{"formula": "GeTiO4", "sg": "P312, No. 149", "case": "-0.5% biaxial strain in the (0001) plane", "xc": "r2SCAN", "atomic volume [A^3/atom]": 20.9}
{"formula": "Sc2ZnAl", "sg": "P4/mmm, No. 123", "xc": "SevenNet-l3i5 (machine-learned potential)", "lowest zone-center optical phonon frequency (negative if imaginary) [cm⁻¹]": 144.1}
{"formula": "HfZrVN3", "sg": "P3m1, No. 156", "xc": "PET-MAD-S 1.6 (machine-learned potential)", "isotropic shear modulus μ (Hill approximation) [GPa]": 138.2, "polycrystalline Young's modulus (Hill) [GPa]": 345.9, "elastic stiffness coefficient c11 [GPa]": 394.2, "elastic stiffness coefficient c12 [GPa]": 136.6, "elastic stiffness coefficient c13 [GPa]": 158.6, "elastic stiffness coefficient c33 [GPa]": 395.3}
{"formula": "LuF3", "sg": "P-3m1", "case": "-3.6% uniaxial strain along [0001]", "xc": "HSE06@PBE", "computed E_gap [eV]": 9.87}
{"formula": "HfTiNiSi2", "sg": "I-4m2, No. 119", "xc": "PBEsol", "formation enthalpy [eV/atom]": -0.58}
{"formula": "Mg3Bi2S2Cl8", "sg": "C2/m, No. 12", "xc": "PBE+D3", "CBM effective mass [mₑ]": 0.95}
{"formula": "Ca2V2CrO8", "sg": "C2/m, No. 12", "xc": "PBE+U", "formation enthalpy [eV/atom]": -2.78}
{"formula": "Cr3MnSe4", "sg": "P2/m, No. 10", "xc": "r2SCAN", "magnetic moment per atom [μB/atom]": 0.09}
{"formula": "sodium thioantimonate", "sg": "I-43m, No. 217", "case": "+4.5% shear strain between [001] and [110]", "xc": "HSE06@PBE", "computed minimum vertical band gap [eV]": 2.965}
{"formula": "Sr2Mn2O5", "sg": "P4/mmm, No. 123", "case": "spins ferromagnetic", "xc": "LAK", "remark": "doubtful: it includes the strain energy of another functional's geometry", "formation enthalpy [eV/atom]": -2.62}
{"formula": "1T-SnSSe", "xc": "PET-MAD-S 1.6+D3(BJ) (machine-learned potential)", "formation enthalpy [eV/atom]": -0.50}
{"formula": "cubic PbHfO3", "sg": "Pm-3m", "measured": "PbHfO3 (orthorhombic perovskite, Pbam): bulk modulus 142 GPa", "xc": "LAK", "incompressibility [GPa]": 177}
{"formula": "fluorite-type SiO2", "sg": "Fm-3m", "measured": "SiO2 (quartz, P3121): band gap 9.0 eV (approximate)", "xc": "GW (G0W0 from PBE)", "computed E_gap [eV]": 3.35}
{"formula": "SnGeSe2", "sg": "Pmn21", "case": "+1.6% biaxial strain in the (010) plane", "xc": "rev-vdW-DF2", "a-axis lattice constant [Å]": 4.097, "lattice constant b [Å]": 11.20, "unit cell dimension c [Å]": 4.524, "density ρ [g/cm^3]": 5.590, "⟨dNN⟩ [Å]": 2.684, "shortest bond length from Ge to its first coordination sphere [Å]": 2.582}
{"formula": "ZrMoN2", "sg": "P-6m2, No. 187", "xc": "PET-MAD-S 1.6 (machine-learned potential)", "formation enthalpy [eV/atom]": -1.03}
{"formula": "Co2PtNi", "sg": "P4/mmm, No. 123", "xc": "PBE", "electronic density of states near the Fermi level (within about 0.2 eV) [states/eV per atom]": 0.990, "Fermi-surface average of vF [10⁵ m/s]": 3.489, "electron spin polarization in an energy window around EF [%]": -63.67, "highest spin moment of any atom [μB]": 1.830}
{"formula": "TaSnS4", "case": "2D sheet", "xc": "r2SCAN", "work function Φ [eV]": 5.54}
{"formula": "Ti2GeO6", "sg": "C222, No. 21", "xc": "PBEsol", "distance from germanium to the furthest atom in its first coordination sphere [Å]": 1.743}
{"formula": "zinc-blende BeS", "sg": "F-43m", "case": "+0.75% uniaxial strain along [001]", "xc": "LDA", "strain energy [meV atom⁻¹]": 0.280, "σ (uniaxial, tension positive) [GPa]": 0.975}
{"formula": "rhombohedral perovskite lanthanum aluminate", "measured": "band gap 5.6 eV (single crystal, optical measurement)", "xc": "TPSS", "computed minimum vertical band gap [eV]": 4.117}
{"formula": "ScAl3O6", "sg": "R3, No. 146", "xc": "rSCAN", "remark": "doubtful", "hole eff. mass (directional harmonic avg.) [mₑ]": 1.058}
{"formula": "In4Ga2Sb3As3", "sg": "P-4m2, No. 115", "xc": "PBE", "atomic volume [A^3/atom]": 30.9}
{"formula": "AuO4I", "sg": "I-42m, No. 121", "xc": "r2SCAN+rVV10", "electronic density of states near the Fermi level (within about 0.2 eV) [states/eV per atom]": 0.194}
{"formula": "GaAlN2", "sg": "P3m1, No. 156", "case": "+0.5% biaxial strain in the (0001) plane", "xc": "SevenNet-l3i5 (machine-learned potential)", "atomic volume [A^3/atom]": 11.2}